Computed values

LDA gives CsCaSCl in R3m, no. 160 an elastic constant C33 of 74.00 GPa, an elastic constant C44 of 19.29 GPa, a Poisson's ratio (Hill average) of 0.305, a longitudinal speed of sound in a polycrystal of 4.103 km/s, a transverse speed of sound in a polycrystal of 2.172 km/s and an elastic Debye temperature of 238.1 K.
PET-MAD-S 1.6 (machine-learned potential) gives Ga4Sb3P in P-43m a formation energy of -0.26 eV/atom.
PBEsol gives Nb2CoAl8 in P4/mmm a volume of 15.3 Å³/atom.
PBEsol+D3 predicts that Bi2Sr2Ba2O in I4/mmm, no. 139 has a volume of 33.4 Å³/atom.
r2SCAN predicts that KCs3H4O4 in P1, no. 1 has a computed band gap of 4.37 eV.
PBEsol on HSE06 bands with spin–orbit coupling predicts that CdBeSe2 in P-4m2, no. 115 (ε_biax = -0.5% in the (001) plane) has an electron mobility at 300 K (mean over directions) of 485.6 cm²/(V s), an electron mobility at 300 K (in the strained plane, on average) of 485.8 cm²/(V s), an electron mobility at 300 K (normal to the strained plane) of 485.0 cm²/(V s), a hole mobility at 300 K (mean over directions) of 108.5 cm²/(V s), a hole mobility at 300 K (in the strained plane, on average) of 118.9 cm²/(V s) and a hole mobility at 300 K (normal to the strained plane) of 87.86 cm²/(V s).
PET-OMat-S (machine-learned potential) gives Mg3Cd3S2Se4 in P3m1, no. 156 a shear modulus (Hill average) of 16.06 GPa, a Young's modulus (Hill average) of 43.25 GPa, an elastic constant C11 of 70.02 GPa, an elastic constant C12 of 39.18 GPa, an elastic constant C13 of 32.74 GPa and an elastic constant C33 of 74.29 GPa.
PBEsol predicts that Zn4Hg2TeSSe4 in C2, no. 5 (shear strain of +3.6% between the [100] and [010] directions) (remark: without LO-TO splitting) has a highest zone-center phonon frequency of 292 cm-1.
HISS gives AlFe4VSi2 in R-3m, no. 166 (ε_biax = -1.5% in the (10-10) plane) a computed band gap of 1.71 eV.
PET-MAD-S 1.6 (machine-learned potential) gives InMo4GeC2 in P-6m2, no. 187 a formation energy of -0.08 eV/atom.
MACE-MPA-0 (machine-learned potential) gives Al3In3P2Sb4 in P3m1, no. 156 a shear modulus (Hill average) of 23.35 GPa, a Young's modulus (Hill average) of 61.13 GPa, an elastic constant C11 of 83.80 GPa, an elastic constant C12 of 41.43 GPa, an elastic constant C13 of 31.65 GPa and an elastic constant C33 of 103.1 GPa.
PBEsol gives Y6WO12 in R-3 (+3% biaxial strain in the (11-20) plane) (remark: without LO-TO splitting) a highest zone-center phonon frequency of 758 cm-1.
PBEsol gives Sc3FeN in Pm-3m, no. 221 a formation energy of -0.71 eV/atom.
PBEsol predicts that CaRb2Cl2I2 in I4/mmm, no. 139 (under an applied pressure of 1.5 GPa) has a static dielectric constant of 6.8.
WC gives ScNaSTe in Cc, no. 9 a mean electron effective mass of 0.73 m_e.
r2SCAN gives L10 FeNi (remark: without LO-TO splitting) a highest zone-center phonon frequency of 308 cm-1.
r2SCAN gives CuNiZrSi2 in I-4m2, no. 119 a density of states within about 0.2 eV of the Fermi level of 0.261 states/eV per atom, a Drude plasma energy (mean over directions) of 4.131 eV, a Drude plasma energy (in the basal plane) of 4.198 eV, a Drude plasma energy (along c) of 3.992 eV, a resistivity times mean free path, ρλ (mean over directions) of 17.90 10⁻¹⁶ Ω m² and a resistivity times mean free path, ρλ (in the basal plane) of 17.93 10⁻¹⁶ Ω m².
LDA gives InRuBa2O6 in Fm-3m, no. 225 (ε_biax = +0.5% in the (111) plane) (remark: not the ground state) a largest spin moment on one atom of 1.834 μB.
HSE06 predicts that Rh5Ni in P4/mmm has a volume of 13.0 Å³/atom.
PET-OMat-S (machine-learned potential) predicts that Ga3GdO6 in R3, no. 146 (+1.2% [0001] uniaxial strain) (remark: without LO-TO splitting) has a highest zone-center phonon frequency of 626 cm-1.
HSEsol predicts that LaSrO4 in Cm, no. 8 (ε_biax = +2.25% in the (100) plane) has a density of states within about 0.2 eV of the Fermi level of 0.454 states/eV per atom.
HSE06 gives Mg2ScPd2 in C2/m (remark: without LO-TO splitting) a highest zone-center phonon frequency of 275 cm-1.
PBEsol gives CaTe in P6_3/mmc, no. 194 (ε = +1.5% along [1-100], all other strain components zero) a computed band gap of 1.46 eV. Experimentally, unstrained CaTe (Fm-3m) has an optical gap of 4.1 eV.
PET-OMat-S (machine-learned potential) predicts that Nb2TaZrN4 in P4mm, no. 99 has an elastic constant C44 of 50.96 GPa, a Poisson's ratio (Hill average) of 0.336, a longitudinal speed of sound in a polycrystal of 6.651 km/s, a transverse speed of sound in a polycrystal of 3.307 km/s and an elastic Debye temperature of 493.2 K.
WC gives In4NP2As in Pmm2, no. 25 a computed band gap of 0.00 eV.
HSE06 gives Li2SOH2 in Pmn21 a computed smallest direct gap of 4.531 eV.
HISS+SOC gives CuRuMoW in Pmm2, no. 25 a density of states within about 0.2 eV of the Fermi level of 0.522 states/eV per atom and a mean Fermi velocity of 5.114 10⁵ m/s.
r2SCAN predicts that WPbCaO6 in P312, no. 149 has a formation energy of -2.08 eV/atom.
r2SCAN gives YCo2Ge2 in I4/mmm (remark: without LO-TO splitting) a highest zone-center phonon frequency of 306 cm-1.
r2SCAN+SOC predicts that Al6Ti2Y in P6/mmm, no. 191 (constrained to the YSc2Al6 lattice) has a density of states within about 0.2 eV of the Fermi level of 0.489 states/eV per atom.
TASK predicts that argutite (GeO2) (ε = +2% along [001], all other strain components zero) has a computed smallest direct gap of 2.736 eV. Experimentally, unstrained GeO2 (rutile, P42/mnm) has a band gap of 4.68 eV (10 K, optical absorption).
SevenNet-0 (machine-learned potential) gives scheelite VLuO4 (ε_biax = +2.4% in the (110) plane) an energy relative to the unstrained cell of 8.201 meV/atom and a mean in-plane stress, positive in tension of 4.677 GPa.